compound	space group	case	method	atomic volume [Å³ per atom]	experiment
monoclinic Pt$_4$Si$_4$TiZr$_3$	#6	(001) in-plane biaxial strain of +2%	PET-MAD-S 1.6 (machine-learned potential)	16.4	-
tetragonal Li$_4$O$_4$Sn	#87	-	PET-OMAD-S (machine-learned potential)	11.1	-
orthorhombic Al$_3$N$_5$Y$_2$	#71	-	PBEsol	11.0	-
orthorhombic HInO$_2$	#31	[001] axis strained uniaxially by -3%	PBEsol	9.8	unstrained HInO2 (Pmn21): volume = 9.80 Å³/atom (diffraction)
tetragonal O$_5$SbTa	#107	-	PW91	19.2	-
InBPAs	R3m	-	PBE	19.6	-
Ti3InN	Pm-3m	+0.75% uniaxial strain along [110]	r²SCAN	14.7	-
InAlN2	P3m1	-0.5% biaxial strain in the (0001) plane	PBEsol	12.8	-